## MoNiSi [Pnma], (100) surface, 8.9 Å film
DFT (LDA) results
density of states N(E) averaged over approximately E<sub>F</sub> ± 0.2 eV: 0.614 states/eV per atom

## Ga<sub>6</sub>AlAs<sub>7</sub> [#146], neutral vacant Ga site (VGa) (site 2 of 2), calculated in a cell of 42 atoms
DFT-r2SCAN results
average displacement of first-nearest-neighbor atoms away from the defect site: -0.219 Å
largest displacement magnitude among host-lattice atoms: 0.225 Å

## MnCo<sub>2</sub>Al<sub>3</sub> [#123], neutral Mn on the Co site (MnCo), calculated in a cell of 24 atoms
DFT (LDA) results
density of states N(E) averaged over approximately E<sub>F</sub> ± 0.4 eV: 0.644 states/eV per atom
near-E<sub>F</sub> spin polarization: -30.77 %
total magnetic moment per cell: 8.099 μB
highest spin magnetic moment among all atomic sites: 1.912 μB

## Hf2RhZn, (110) film, about 9 Å thick
DFT-PBEsol results
unit-cell parameter a: 4.641 Å
lattice parameter b: 6.361 Å
average nearest-neighbor distance: 2.724 Å
geometric thickness (center to center of the outermost atoms): 7.250 Å

## YGe(100) slab [#62], film 7.9 angstroms in thickness
DFT-HSE06 results
remark: doubtful: it includes the strain energy of another functional's geometry
surface energy γ: 1.63 J m-2

## Cu<sub>3</sub>Nb<sub>2</sub>O<sub>8</sub> [#2], Be replacing Cu (BeCu) (site 1 of 2), 1 out of 6
BEEF-vdW results
remark: not the ground state
total magnetic moment per cell: 4.961 μB
highest spin magnetic moment among all atomic sites: 0.586 μB

## CaAuAs [P-6m2], (11-20) surface, 15.2 Å film
MACE-MPA-0 (machine-learned potential) results
surface energy γ: 0.80 J m-2

## Pd<sub>6</sub>Ag<sub>5</sub>Sn [#10], neutral vacant Pd site (VPd) (next to 6 Ag, 4 Pd and 2 Sn), calculated in a cell of 24 atoms
DFT-HSE06 results
density of states N(E) averaged over approximately E<sub>F</sub> ± 0.4 eV: 0.219 states/eV per atom

## CrCo5 [Cm]
DFT-PBEsol results
remark: doubtful
density of states N(E) averaged over approximately E<sub>F</sub> ± 0.2 eV: 1.162 states/eV per atom
near-E<sub>F</sub> spin polarization: -9.99 %
highest spin magnetic moment among all atomic sites: 1.210 μB

## CdZn3O4 [Pm], Mg substituting for Zn (site 2 of 3), 1 in 12
mBJ results
calculated maximum gap around the Fermi energy: 2.233 eV
calculated energy separation between the highest filled and lowest empty states: 2.233 eV
observed: CdZn3O4 (alloy, P63mc): band gap = 2.46 eV (film, near-band-edge luminescence)

## Y2IrPd3Ga4 [P-4m2], Al substituting for Ga (site 2 of 3), 1 in 12
DFT-HSE06 results
substitution energy E<sub>sub</sub>: -0.24 eV

## NbV<sub>2</sub>C<sub>2</sub> [#166], neutral vacant C site (Va<sub>C</sub>), vs. pure elements, 35 atoms/cell
BEEF-vdW results
remark: doubtful: it includes the strain energy of another functional's geometry
E<sub>form</sub>: 1.44 eV

## rhombohedral Co1 F6 Ir1 [R-3], neutral Co antisite on the Ir site (CoIr), 32-atom supercell
HISS results
total magnetic moment per cell: 20 μB
highest spin magnetic moment among all atomic sites: 3.135 μB

## ScZnIn<sub>2</sub> [#63], neutral vacant In site (VIn), vs. pure elements, 32 atoms/cell
DFT-r2SCAN results
E<sub>form</sub>: 1.23 eV

## Ti<sub>3</sub>InN<sub>2</sub> [#194], neutral Ti on the In site (TiIn), vs. pure elements, 48 atoms/cell
DFT-r2SCAN results
E<sub>form</sub>: 0.21 eV

## Ta9Nb2 [C2/m]
DFT-r2SCAN results
calculated VBM–CBM gap: 0.00 eV

## PtSSe [#8], 2D sheet, layer number N = 1
HSE06+D3 results
calculated minimum vertical band gap: 2.203 eV

## YbPt<sub>3</sub> [#221]
PET-OMat-S (machine-learned potential) results
polycrystalline longitudinal sound velocity: 3.812 km/s
transverse acoustic velocity v<sub>T</sub> in polycrystalline form: 1.951 km/s
θ<sub>D</sub> from elastic constants: 253.1 K

## Ti<sub>6</sub>CBi<sub>2</sub>(101) slab [#139], film 19.4 angstroms in thickness
DFT-PBEsol results
average nearest-neighbor distance: 2.295 Å
vertical distance between the film's topmost and bottommost nuclei: 17.57 Å
minimum nearest-neighbour distance: 2.042 Å

## WMo<sub>3</sub>Ge<sub>5</sub>Si<sub>3</sub> [#99]
DFT-r2SCAN results
density of states N(E) averaged over approximately E<sub>F</sub> ± 0.4 eV: 0.162 states/eV per atom

## NaLiMnBr<sub>4</sub> [#82]
PET-OMat-S (machine-learned potential) results
c<sub>44</sub>: 3.64 GPa
highest Gamma-point phonon wavenumber of the calculated cell: 276.9 cm⁻¹
polycrystalline Poisson's ratio ν (Hill average): 0.350
polycrystalline longitudinal sound velocity: 1.976 km/s
transverse acoustic velocity v<sub>T</sub> in polycrystalline form: 0.950 km/s
θ<sub>D</sub> from elastic constants: 98.13 K

## Ruddlesden-Popper Ba2ZrO4 [I4/mmm], Sr substituting for Ba, 1 in 10
DFT-r2SCAN results
substitution energy E<sub>sub</sub>: 0.09 eV

## ordered Nb<sub>2</sub>Se<sub>0.25</sub>S<sub>0.75</sub> [#107]
r2SCAN+D3(BJ) results
formation enthalpy: -0.78 eV/atom

## TiVRhGa [#216], Cu replacing Rh (Cu<sub>Rh</sub>), 1 out of 8
PBEsol+DMFT results
largest long-lived d-shell local moment in the paramagnetic state: 2.514 μB
max. instantaneous d moment: 2.887 μB

## LaRhIn<sub>2</sub>(001) slab [#63], film 15.8 angstroms in thickness
DFT-r2SCAN results
work function: 4.03 eV

## Sc<sub>2</sub>MoAl<sub>3</sub> [#166]
GAM results
density of states N(E) averaged over approximately E<sub>F</sub> ± 0.4 eV: 0.735 states/eV per atom

## Ba<sub>2</sub>Pd<sub>4</sub>ZnAs<sub>3</sub> [#115], neutral As on the Pd site (AsPd) (site 1 of 3), calculated in a cell of 30 atoms
DFT-r2SCAN results
average displacement of first-nearest-neighbor atoms away from the defect site: 0.165 Å
largest displacement magnitude among host-lattice atoms: 0.172 Å

## NpPd<sub>2</sub>Ge<sub>2</sub>(100) slab [#139], film 8.2 angstroms in thickness
mBEEF results
remark: doubtful
density of states N(E) averaged over approximately E<sub>F</sub> ± 0.2 eV: 1.221 states/eV per atom

## Sc<sub>5</sub>BiSe<sub>4</sub> [#71], neutral vacant Sc site (VSc) (site 3 of 3), calculated in a cell of 30 atoms
DFT-HSE06 results
density of states N(E) averaged over approximately E<sub>F</sub> ± 0.4 eV: 0.421 states/eV per atom

## TiSn<sub>2</sub>S<sub>2</sub>TeSe<sub>3</sub> [#8]
PET-OMat-S (machine-learned potential) results
remark: doubtful: it includes the strain energy of another functional's geometry
formation energy referenced to the C2/m phases of TiSn<sub>2</sub>S<sub>2</sub>Se<sub>4</sub> and TiSn<sub>2</sub>S<sub>2</sub>Te<sub>4</sub>: -0.927 meV/atom

## Sc<sub>8</sub>As<sub>4</sub>S<sub>3</sub> [#12]
DFT-PBEsol results
density of states N(E) averaged over approximately E<sub>F</sub> ± 0.4 eV: 0.404 states/eV per atom

## CaCd<sub>2</sub>P<sub>2</sub> [#164], S replacing P (SP), S doping level: 16.7%
DFT-r2SCAN results
calculated maximum gap around the Fermi energy: 1.109 eV
calculated energy separation between the highest filled and lowest empty states: 0.000 eV
observed: undoped CaCd2P2 (P-3m1): band gap = 1.58 eV (powder, photoluminescence)